Q: What does DFT-r2SCAN give for Mn3SiTe4 in I-42m (remark: not the ground state; doubtful: it includes the strain energy of another functional's geometry)?
A: The formation energy per atom is -0.19 eV/atom.

Q: What does rev-vdW-DF2 give for Lu2CCl2 in R-3m (uniaxially strained by -2% along [1-100])?
A: The directionally averaged hole effective mass (harmonic mean) is 0.948 m_0, the strain energy per atom is 3.955 meV per atom and the uniaxial stress (+ tensile, − compressive) is -3.035 GPa.

Task: estimate the DFT-r2SCAN result for Mg2HgS2Te in P3m1.
Answer: formation energy per atom -1.00 eV/atom

Task: estimate the HSE06+D3(BJ) result for C16H8F2N2Te2 in P21/c (remark: doubtful: it includes the strain energy of another functional's geometry).
Answer: formation energy per atom -0.03 eV/atom

Task: estimate the r2SCAN+D3(BJ)-ATM result for C6H11AuCl2S3 in P212121 (uniaxially strained by +1% along [001]).
Answer: cell volume per atom 12.3 Å^3/atom
When unstrained C6H11AuCl2S3 (P212121) is measured, the volume is 12.50 Å³/atom (173 K, diffraction).

Task: estimate the revTPSS result for NbGe in Immm.
Answer: N(E) within ~0.2 eV of EF 0.282 states/eV per atom and Fermi-surface average of vF 3.359 10⁵ m/s

Q: What does MACE-MPA-0 (machine-learned potential) give for Zr2NiAsP in P63/mmc?
A: The cell volume per atom is 16.8 Å^3/atom.

Q: What does rVV10 give for C6H8Cl6Cu2N4 in P-1 (-2.4% biaxial strain parallel to (001), zero out-of-plane strain) (remark: not the ground state)?
A: The maximum local spin moment is 0.517 μ_B, the strain energy per atom is 3.466 meV per atom and the average in-plane stress (tensile positive) is -1.911 GPa.

Q: What does PET-MAD-S 1.6 (machine-learned potential) give for Na2BeSiTeSe3 in P1?
A: The cell volume per atom is 25.0 Å^3/atom.

Q: What does DFT-r2SCAN give for CuAu2 in Cmcm (ε_biax = -1% in the (001) plane)?
A: The lattice parameter along the a axis is 3.614 angstrom, the unit cell dimension b is 12.24 angstrom, the lattice parameter c is 4.225 angstrom, the theoretical density is 16.26 g/cc, the ⟨dNN⟩ is 2.652 angstrom and the d_min(Au–first shell) is 2.645 angstrom.

Q: What does DFT-r2SCAN give for Pt3Cr in I4/mmm (in the CrAu3 lattice)?
A: The net magnetic moment μ is 0.80 μB/atom.
As measured, unstrained Cr0.25Pt0.75 (Pm-3m) has a saturation moment per atom of 0.63 μB (spontaneous magnetization).

Task: estimate the EV93 result for BiSbOSe2 in Cmc21 (in the BiSbOS2 lattice).
Answer: calculated bandgap 0.73 eV

Task: estimate the r2SCAN+SOC result for Mo4NbN4 in I4/m.
Answer: formation energy per atom -0.50 eV/atom

Task: estimate the MVS result for NbPt4Se10 in C2/m.
Answer: calculated bandgap 0.00 eV

Q: What does DFT-PBEsol give for Pd7Sb in Fm-3m?
A: The incompressibility is 193 GPa.

Q: What does PET-OMat-S (machine-learned potential) give for Ga2In3P2As3 in Imm2 (ε_biax = -2.4% in the (010) plane)?
A: The cell volume per atom is 25.1 Å^3/atom.

Q: What does DFT-PBEsol give for MgRuIn in Amm2 (-2.4% biaxial strain in the (001) plane)?
A: The cell volume per atom is 16.3 Å^3/atom.

Q: What does DFT-r2SCAN give for Al3Ga3As2Sb4 in P3m1 (ε_biax = -0.8% in the (10-10) plane)?
A: The strain energy per atom is 1.279 meV per atom and the average in-plane stress (tensile positive) is -0.973 GPa.

Task: estimate the DFT-r2SCAN result for GaMn6Ge in P4/mmm (remark: not the ground state; doubtful: it relaxed to a cell whose proportions differ from the given one's by over 8%).
Answer: net magnetic moment μ 2.46 μB/atom

Task: estimate the MACE-MPA-0 (machine-learned potential) result for Na6CrFeSi2C2O14 in Pm (remark: not the ground state).
Answer: cell volume per atom 12.1 Å^3/atom

Task: estimate the SevenNet-l3i5 (machine-learned potential) result for Sn3CoBa in I4mm.
Answer: cell volume per atom 26.2 Å^3/atom

Task: estimate the r2SCAN+D3(BJ) result for C2Cl4N3P in Cmcm (P = 2 GPa).
Answer: cell volume per atom 17.3 Å^3/atom

Q: What does DFT-HSE06 give for Ni2CuAl4 in I4/mmm?
A: The calculated bandgap is 0.00 eV.

Task: estimate the DFT-PBEsol result for ZnCdMg2Te4 in Cm.
Answer: directionally averaged hole effective mass (harmonic mean) 0.260 m_0